DFT results

When orthorhombic antimony selenobromide [Pnma] is calculated with hybrid DFT (HSE06), the theoretical direct gap Eg^dir is 2.11 eV.
We ran DFT (r2SCAN) on tetragonal AIS and found that its theoretical direct gap Eg^dir is 0.77 eV. When it is measured, the band gap is 1.9 eV (chalcopyrite, direct, at unspecified low temperature, electroreflectance).
When RaGe(BO3)2 [R-3] is calculated with hybrid DFT (HSE06), the theoretical direct gap Eg^dir is 6.00 eV.
When alpha-manganese(II) selenide [Fm-3m] is calculated with hybrid DFT (HSE06), the theoretical direct gap Eg^dir is 3.06 eV. Experimentally, MnSe (F-43m) has a band gap of 3.4 eV (film).
We ran hybrid DFT (HSE06) on rhombohedral BaSrNCl [R3m] and found that its theoretical direct gap Eg^dir is 2.46 eV.
We ran r2SCAN+rVV10 on orthorhombic Ra2ZrSe4 [Pnma] and found that its theoretical direct gap Eg^dir is 2.44 eV.
We ran hybrid DFT (HSE06) on WO3N2H4 [P3221] and found that its theoretical direct gap Eg^dir is 4.81 eV.
We ran hybrid DFT (HSE06) on orthorhombic ZrGeTe4 [Cmc2_1] and found that its theoretical direct gap Eg^dir is 0.86 eV.
We ran DFT (r2SCAN) on hexagonal lithium phosphide [P6/mmm] and found that its theoretical direct gap Eg^dir is 1.92 eV.
When triclinic Li4WO5 [P-1] is calculated with r2SCAN+U, the theoretical direct gap Eg^dir is 4.14 eV. In experiments on Li4WO5 (P-1), the optical gap is 4.12 eV (powder, absorption onset in UV-Vis diffuse reflectance).
When tetragonal Li2GaAlTe4 [I-4] is calculated with hybrid DFT (HSE06), the theoretical direct gap Eg^dir is 2.89 eV and the theoretical Eg (with SOC) is 2.27 eV.
When monoclinic TiSnO4 [C2/m] is calculated with hybrid DFT (HSE06), the theoretical direct gap Eg^dir is 4.87 eV.
When CaTh(AsO4)2 [I-4m2] is calculated with hybrid DFT (HSE06), the theoretical direct gap Eg^dir is 6.06 eV.
We ran hybrid DFT (HSE06) on tetragonal strontium selenogallate [I422] and found that its theoretical direct gap Eg^dir is 2.99 eV.
When cubic Ag3NbTe4 [P-43m] is calculated with r2SCAN+rVV10, the theoretical direct gap Eg^dir is 1.56 eV.
We ran hybrid DFT (HSE06) on monoclinic SbO(OH) [P2_1] and found that its theoretical direct gap Eg^dir is 4.51 eV.